r2SCAN meta-GGA gives AuGeP (No. 160) a volume per atom of 21.8 Å3/atom.

r²SCAN+rVV10 gives GdCBr (C2/m) a volume per atom of 22.1 Å3/atom.

r2SCAN meta-GGA predicts that Zr3Ti3Ge2P (No. 189) has a volume per atom of 17.5 Å3/atom.

r2SCAN meta-GGA gives Rb3NpTi2O8 (P-3m1) a volume per atom of 18.0 Å3/atom.

r2SCAN meta-GGA predicts that PdAuZn5 (No. 123) has a volume per atom of 15.8 Å3/atom.

r2SCAN meta-GGA predicts that ErCoSi (No. 62) has a volume per atom of 16.2 Å3/atom.

r²SCAN+rVV10 predicts that AgSeS5 (No. 2) has a volume per atom of 25.7 Å3/atom.

r²SCAN+rVV10 gives Zn2(TeO3)Br2 (Pccn) a volume per atom of 20.0 Å3/atom. In experiments on it, the volume is 20.48 Å³/atom (293 K, diffraction).

r²SCAN+rVV10 gives Ba3Sn4Bi4 (Immm) a volume per atom of 36.3 Å3/atom.

r²SCAN+U+rVV10 gives HgMn3I8 (R-3m) a volume per atom of 34.7 Å3/atom.

r²SCAN+U predicts that Sr4Ti3NbO12 (No. 229) has a volume per atom of 12.3 Å3/atom.

r²SCAN+rVV10 gives LiSc(IO3)4 (No. 2) a volume per atom of 14.6 Å3/atom.

r²SCAN+rVV10 gives YScC (No. 12) a volume per atom of 20.2 Å3/atom.

r2SCAN meta-GGA predicts that ScCo2BC (No. 63) has a volume per atom of 10.3 Å3/atom.

r2SCAN meta-GGA predicts that Y3Ni7Ge4 (C2/m) has a volume per atom of 15.1 Å3/atom.

r2SCAN meta-GGA gives Pd8Ag (No. 139) a volume per atom of 15.2 Å3/atom.

r²SCAN+rVV10 gives Sr4BiI5 (C2/m) a volume per atom of 44.0 Å3/atom.

r2SCAN meta-GGA predicts that Pu6VO12 (R-3) has a volume per atom of 14.2 Å3/atom.

r2SCAN meta-GGA gives Rb2SbB3O8 (No. 14) a volume per atom of 13.4 Å3/atom. In the lab, it shows a volume of 13.16 Å³/atom (293 K, diffraction).

r²SCAN+rVV10 predicts that RbPrSe4 (No. 125) has a volume per atom of 29.3 Å3/atom.

r2SCAN meta-GGA predicts that MoMnGaC (No. 186) has a volume per atom of 12.3 Å3/atom.

r2SCAN meta-GGA gives TiCuAu2 (No. 47) a volume per atom of 15.7 Å3/atom.

r2SCAN meta-GGA predicts that Sr5Ti2N6 (No. 2) has a volume per atom of 17.5 Å3/atom.

r2SCAN meta-GGA gives Ru2ZrGa (No. 225) a volume per atom of 15.3 Å3/atom.